MgZn3O4 in P3m1, -2% uniaxial strain along [0001] by PBE → theoretical Eg 1.4 eV; vs experimental value: MgZn3O4 (alloy, P63mc): band gap = 3.83 eV (film, optical absorption)
Ti2ZrPb3O9 in Cmmm, P = 2.5 GPa by r2SCAN → theoretical Eg 2.4 eV